Calculated properties

Compound & Space group & System & Theory & Remark & Result & observed \\
\hline
Ga7AlSb8 & F-43m & - & TASK & - & computed band gap 0.96 eV & - \\
PtK$_2$C$_2$ & P-3m1 & element: C, hole: whole & r2SCAN, with a whole hole & - & first inflection of the C K edge with a whole hole 283.5 eV; first peak of the C K edge with a whole hole 284.4 eV; cross-section at the first peak of the C K edge with a whole hole 2.417 Mb; tallest peak of the C K edge with a whole hole 286.9 eV & - \\
Zn$_3$Au$_2$Y & P6/mmm & (10-11) facet & r2SCAN & - & work function 4.36 eV & - \\
Ti$_3$GeC$_2$ MAX phase & - & - & r2SCAN & - & phonon-limited resistivity at 300 K along the best direction in r2SCAN 15.30 μΩ cm & - \\
Sc$_4$N$_3$ & R-3m & - & phonons alone in r2SCAN, at 300 K & - & mean free path of electrons at 300 K in r2SCAN, with any correction for spin-orbit coupling 12.0 nm; phonon-limited resistivity at 300 K 23.14 μΩ cm & - \\
As$_2$SO$_6$ & P2$_1$2$_1$2 & - & r2SCAN+D4 & - & net moment 0.00 μB per atom & - \\
NiGd$_2$BaO$_5$ & Immm & - & r2SCAN+U & - & energy of formation -3.06 eV per atom & - \\
Cd$_3$SeS$_2$ & Imm2 & temperature: 300, grain: 20 & HSE06 & - & lattice thermal conductivity along c at 300 K by the Boltzmann equation in HSE06 11.21 W/(m K) & - \\
tsumgallite (GaO$_2$H) & - & - & HSE06 & - & computed band gap 5.46 eV & GaO2H (Pnma): band gap = 4.9 eV (nanostructure, UV-vis absorption) \\
KLiZnO2 & C2/m & - & Boltzmann equation in r2SCAN & - & share of the lattice thermal conductivity that is tunnelling between modes at 300 K by the Boltzmann equation in r2SCAN 7.00 %; ratio of the best direction's lattice thermal conductivity to the worst's at 300 K by the Boltzmann equation in r2SCAN 2.66; lattice thermal conductivity in its worst direction at 300 K by the Boltzmann equation in r2SCAN 2.35 W/(m K); mean width of the phonons, as a share of their frequency, at 300 K by the Boltzmann equation in r2SCAN 2.90 %; mean lattice thermal conductivity in r2SCAN at 300 K 3.99 W/(m K) & - \\
PdTiZr & Amm2 & (213) facet & r2SCAN & - & surface energy 1.81 J/m² & - \\
Sb$_2$O$_9$S$_2$ & P4$_1$2$_1$2 & - & r2SCAN & - & density 3.90 g/cm³; energy above competing phases -9 meV/atom; cohesive energy 4.22 eV/atom & - \\
half-Heusler NiTiSb & - & - & r2SCAN & - & largest atomic moment 0.46 μB; magnetisation 0.00 T; size of the spin polarisation at Fermi level 0.00 %; lead of parallel spins over the best other order -10 meV per magnetic atom & - \\
LiGaPo2 & I-42d & (110) surface & r2SCAN+rVV10 & - & surface energy 0.37 J/m² & - \\
CdInAsS & P3m1 & - & r2SCAN+rVV10 & - & bulk modulus 61 GPa & - \\
Sn$_4$KTe$_5$ & C2/m & (31-2) facet & r2SCAN+rVV10 & - & surface energy 0.28 J/m² & - \\
SnPt$_3$Tl$_2$S$_6$ & P-3m1 & - & r2SCAN, of the electrons alone, at long wavelengths & - & birefringence 0.254; refractive index 3.075 & - \\
GaNi$_6$Ti & P4/mmm & wavelength: 555, thickness: 200 & PBEsol, for the best-conducting or the mean polarisation & above a zero of ε1 at 0.36 eV that is too damped to count & energy of the lowest plasmon for the best-conducting or the mean polarisation 13.23 eV & - \\
Sb8S3 & R-3m & - & r2SCAN+rVV10 & - & mean absorption of a small sphere in water from 400 to 700 nm 8.1 μm² per μm³ & - \\
Sn$_2$TlTe$_3$ & Immm & (010) facet & r2SCAN+rVV10 & - & surface energy 0.31 J/m² & - \\
orthorhombic AgCdF₃ & Pnma & element: Cd & an NMR calculation (GIPAW in r2SCAN-L) & - & span of ¹¹³Cd's shielding 81 ppm & - \\
SnHf$_3$ & Cmcm & NSP calculation & r2SCAN & - & energy of formation -0.25 eV per atom & - \\
HfMnCl$_6$ & P-31c & - & r2SCAN+U+rVV10 & - & bulk modulus 17 GPa & - \\
Be$_3$ScAs$_3$ & R-3 & - & r2SCAN+rVV10 & - & net moment 0.00 μB per atom & - \\